According to r2SCAN+rVV10, TiPtSe2Te2 (space group #164) has an atomic volume of 24.3 Å³ per atom.
According to PET-OMAD-S (machine-learned potential), C15 ZrW2 has an atomic volume of 18.2 Å³ per atom. As measured, it has a volume of 18.51 Å³/atom (diffraction).
At the MACE-MPA-0 (machine-learned potential) level, barium aluminum hafnium oxide (BaAl2HfO6) (space group #155) shows an atomic volume of 11.2 Å³ per atom.
According to DFT (PBEsol), R-Nb2O5 (biaxially strained by -2% in the (010) plane) has an atomic volume of 13.5 Å³ per atom. Experimentally, unstrained Nb2O5 (C2/m) has a volume of 14.64 Å³/atom (diffraction).